First-principles data

| compound | symmetry | system | functional | remark | highest zone-center phonon [cm-1] | measured |
|---|---|---|---|---|---|---|
| YCoIrGe$_{2}$ (yttrium cobalt iridium germanide) | I-4m2 | - | PET-OMat-S (machine-learned potential) | without LO-TO splitting | 279 | - |
| luzonite-type InGa3P4 | P-43m | - | SG4 | without LO-TO splitting | 357 | - |
| MoFe$_{4}$ intermetallic | I4/m | - | MACE-MPA-0 (machine-learned potential) | without LO-TO splitting | 263 | - |
| CoSnCl$_{5}$F | P1 | at 1 GPa | DFT (r2SCAN) | without LO-TO splitting | 418 | - |
| MgTi$_{2}$Sn intermetallic | P4/mmm | - | PET-MAD-S 1.6 (machine-learned potential) | without LO-TO splitting | 289 | - |
| MgInAlSe$_{4}$ (magnesium indium aluminum selenide) | I-4 | +1% biaxial strain in the (110) plane | DFT (r2SCAN) | without LO-TO splitting | 362 | - |
| MgCdHg$_{2}$S$_{4}$ (magnesium cadmium mercury sulfide) | I-42m | - | DFT (r2SCAN) | without LO-TO splitting | 334 | - |
| infinite-layer CaCuO$_{2}$ | - | -2% uniaxial strain along [100] | hybrid DFT (HSE06) | without LO-TO splitting | 663 | CaCuO2 (infinite-layer, P4/mmm): highest zone-centre phonon = 573 cm⁻¹ (film, 300 K, infrared reflectivity) |
| Cd$_{4}$HgS$_{5}$ (cadmium mercury sulfide) | R3m | at 8 GPa | hybrid DFT (HSE06) | without LO-TO splitting | 341 | - |
| Al2CS | P-4m2 | - | PET-OMat-S (machine-learned potential) | without LO-TO splitting | 695 | - |
| AuPbSb (gold lead antimonide) | F-43m | - | DFT-PBEsol | without LO-TO splitting | 90 | - |
| HfPdAl$_{2}$ intermetallic | P4/mmm | on the lattice of HfPdGa2 | hybrid DFT (HSE06) | without LO-TO splitting | 326 | - |
| hafnium tungstate | P-3m1 | +0.8% biaxial strain in the (0001) plane | r2SCAN+D3(BJ) | without LO-TO splitting | 1053 | - |
| OsO4 | I-42m | - | r2SCAN+D3(BJ) | without LO-TO splitting | 1025 | - |
| MgZn$_{2}$O$_{3}$ (magnesium zinc oxide) | P3m1 | +2% biaxial strain in the (0001) plane | DFT-PBEsol | without LO-TO splitting | 566 | - |
| Ag$_{2}$CdSnS$_{4}$ (silver cadmium tin sulfide) | I-42m | - | PET-MAD-S 1.6+D3(BJ) (machine-learned potential) | without LO-TO splitting | 329 | - |
| NbPt$_{3}$ intermetallic | Pm-3m | -0.5% biaxial strain in the (001) plane | DFT-PBEsol | without LO-TO splitting | 172 | - |
| L21 MnNi$_{2}$Al | - | - | vdW-DF2 | without LO-TO splitting | 275 | - |
| Hg$_{3}$Zn$_{2}$Te$_{5}$ (mercury zinc telluride) | I-4m2 | +2.4% uniaxial strain along [001] | Stillinger-Weber (force field) | without LO-TO splitting | 258 | - |
| Ag$_{5}$Al intermetallic | P4/mmm | at 1.5 GPa | hybrid DFT (HSE06) | without LO-TO splitting | 238 | - |
| HfTiPd intermetallic | P4/nmm | - | DFT-PBEsol | without LO-TO splitting | 295 | - |
| YCuInGa4 | #123 | - | SevenNet-0 (machine-learned potential) | without LO-TO splitting | 177 | - |
| Ru$_{2}$CuPtO$_{8}$ (ruthenium copper platinum oxide) | Immm | -1.5% biaxial strain in the (100) plane | DFT-PBEsol | without LO-TO splitting | 764 | - |
| C49 titanium disilicide | Cmcm | +1.5% uniaxial strain along [001] | hybrid DFT (HSE06) | without LO-TO splitting | 464 | - |
| InGa$_{4}$As$_{4}$Bi | Imm2 | - | DFT-PBEsol | without LO-TO splitting | 251 | - |
| gallium orthovanadate | P2/c | on the lattice of InVO4 | DFT (r2SCAN) | without LO-TO splitting | 748 | - |
| Na$_{3}$EuBi$_{2}$S$_{6}$ (sodium europium bismuth sulfide) | C2/m | - | MACE-MPA-0 (machine-learned potential) | without LO-TO splitting | 229 | - |
| baddeleyite-type titania | P2$_{1}$/c | - | DFT (r2SCAN) | without LO-TO splitting | 796 | TiO2 (rutile, P42/mnm): highest zone-centre phonon = 826 cm⁻¹ (Raman-active B2g mode) |
| CaCuTeF | P4/nmm | - | vdW-DF3-opt2 | without LO-TO splitting | 291 | - |
| TiNbCoSi$_{2}$ (titanium niobium cobalt silicide) | I-4m2 | - | hybrid DFT (HSE06) | without LO-TO splitting | 560 | - |
| rock-salt barium monotelluride | Fm-3m | +1.5% biaxial strain in the (001) plane | DFT-PBEsol | without LO-TO splitting | 101 | - |
| BaScCuSe$_{3}$ (barium scandium copper selenide) | Cmcm | - | PET-MAD-S 1.6 (machine-learned potential) | without LO-TO splitting | 256 | - |